Calculated properties

Sc6IrSb2 (space group P-62m) by HSE06 => D(E) averaged from about 0.2 eV below to about 0.2 eV above EF 0.820 states/eV per atom
LaZn4 (1 1 0) (space group Cmcm), t_film = 10.6 Å by PBEsol => D(E) averaged from about 0.2 eV below to about 0.2 eV above EF 0.672 states/eV per atom
CeTeCl, (001) surface slab, ≈8 Å thick, Te → S substitution at the outermost Te sites by PBEsol+SOC => magnetization M 0.31 μB/atom
Au3SnBi3 (space group R-3), (10-11) surface, 13.6 Å film by LDA => workfunction 4.28 eV
Ti4AlN3 MAX phase, Fe-on-Ti substitution (6-fold site), doped with 4.17% iron by PBEsol (remark: doubtful: the moment doesn't fit the electron count, so bands are partly filled on this k-mesh) => M_tot per cell 4.318 μB, largest local spin magnetic moment μ_spin 3.026 μB
MgZn2WN4 (1 0 0) (space group I-42m), t_film = 11.7 Å by HSE06 => VBM depth below vacuum 6.43 eV
InGaS3 (space group P6_1), Ru-on-In substitution, substitution level 1/6 by PBEsol (remark: doubtful) => computed largest energy gap near the Fermi level 0.318 eV; vs measured: undoped InGaS3 (P61): band gap 2.73 eV (imaging spectroscopic ellipsometry)
Ca2SF2, (11-20) surface slab, around 10 Å in thickness, indices relative to the ordered structure's axes, outermost Ca exchanged for Zn by PBEsol => CBM depth below vacuum 3.96 eV
pyrochlore indium pyrosilicate, Ge-on-Si substitution, substitution level 1/8 by PBEsol => computed largest energy gap near the Fermi level 1.839 eV, computed E_gap (HOMO-LUMO) 1.839 eV
Co5Pt2Pd (space group R3m) by PBEsol => D(E) averaged from about 0.4 eV below to about 0.4 eV above EF 1.032 states/eV per atom, near-EF spin polarization -61.55 %, largest local spin magnetic moment μ_spin 1.902 μB
Y2Se2Te (space group Immm), P substituting for Te, 1 in 7 by revM11 => computed E_gap (HOMO-LUMO) 6.139 eV, M_tot per cell 1 μB, largest local spin magnetic moment μ_spin 0.364 μB
Sc2BiSbTe6 (space group Pm), sheet, 1 layer by HSE06 (remark: doubtful) => CBM depth below vacuum 4.56 eV
In2Ga3AlAs6 (space group P2), neutral As monovacancy (next to 2 Ga and 2 In), 24-atom simulation cell by PBEsol (remark: doubtful: it relaxed to a cell whose proportions differ from the given one's by over 8%) => M_tot per cell 0.167 μB, largest local spin magnetic moment μ_spin 0.012 μB
TaCuGe2 (space group P4/nmm), neutral Ta monovacancy, 32-atom simulation cell by r2SCAN => mean outward relaxation of the nearest neighbours around the defect -0.045 Å, maximum displacement of a host atom from its unrelaxed position 0.078 Å
BaLa4 (space group I4/mmm), neutral interstitial Ba, supercell size: 25 atoms, chemical potential limit: La-rich by OFR2 (remark: doubtful: it includes the strain energy of another functional's geometry) => formation energy E_f 0.92 eV
Ta2AuAl, (110) surface slab, ≈8 Å thick, Al → Sn substitution at the outermost Al sites by PBEsol => workfunction 4.49 eV
BaCu2Al (space group Pmmn), (010) surface, 13.9 Å film by r2SCAN => workfunction 3.37 eV
iron(III) phosphate (space group C2), As-on-P substitution, substitution level 1/4 by r2SCAN => M_tot per cell 0.000 μB, largest local spin magnetic moment μ_spin 4.080 μB
Zr4Os (space group P-1) by PET-OMAD-S (machine-learned potential) => shear modulus (VRH average) 44.26 GPa, VRH Young's modulus 116.3 GPa, Poisson's ratio from the Hill-averaged bulk and shear moduli 0.314, longitudinal wave speed cL in a polycrystal 4.215 km s⁻¹, speed of sound (shear waves, polycrystal) 2.196 km s⁻¹, Debye temperature from elastic constants 269.1 K
Sr2ZrTiO6 (space group C2/m), neutral Zr vacancy, 40-atom cell by r2SCAN => mean outward relaxation of the nearest neighbours around the defect 0.069 Å, maximum displacement of a host atom from its unrelaxed position 0.257 Å
MnCo10Ni (space group Pmm2) by HSEsol (remark: doubtful: the result may owe much to the strain of another method's geometry) => magnetization M 1.85 μB/atom
YAu8Al2 (space group C2/m), Zr-on-Y substitution, substitution level 1/4 by PBEsol => substitution energy 1.23 eV
CdHg2Zn2Se5 (0 1 0) (space group Imm2), t_film = 4.2 Å by HISS => VBM depth below vacuum 6.15 eV
PtPdTe3S (space group P3m1), atomically thin sheet, layer count 2 by rev-vdW-DF2 => computed electronic band gap 0.00 eV
Nb2TiSe6 (space group C2/m) by r2SCAN+rVV10 => D(E) averaged from about 0.2 eV below to about 0.2 eV above EF 0.564 states/eV per atom
CaAuP (space group P63/mmc), (11-20) surface, 8.5 Å film by r2SCAN => surface energy γ 0.91 J/m²
NaSrAs (space group F-43m) by r2SCAN => a-axis length 7.198 Å
FeIr7 (space group Fm-3m), neutral H interstitial, 32-atom cell, Ir-rich by PET-OMat-S (machine-learned potential) => formation energy E_f 0.76 eV
Cd4HgZnS6 (space group P3m1), neutral Li in an interstitial position, pure-element reservoirs, 36-atom supercell by r2SCAN => formation energy E_f -0.46 eV
Ni6AgBi (space group P4/mmm) by PET-OMat-S (machine-learned potential) => ΔEf 0.19 eV per atom
PtNb2S4Se2 (space group C2/m), atomically thin sheet, 1-layer slab by HSE06+D3(BJ) => D(E) averaged from about 0.2 eV below to about 0.2 eV above EF 0.127 states/eV per atom
ZrTi2VSi8 (space group Amm2) by r2SCAN+rVV10+SOC => D(E) averaged from about 0.4 eV below to about 0.4 eV above EF 0.363 states/eV per atom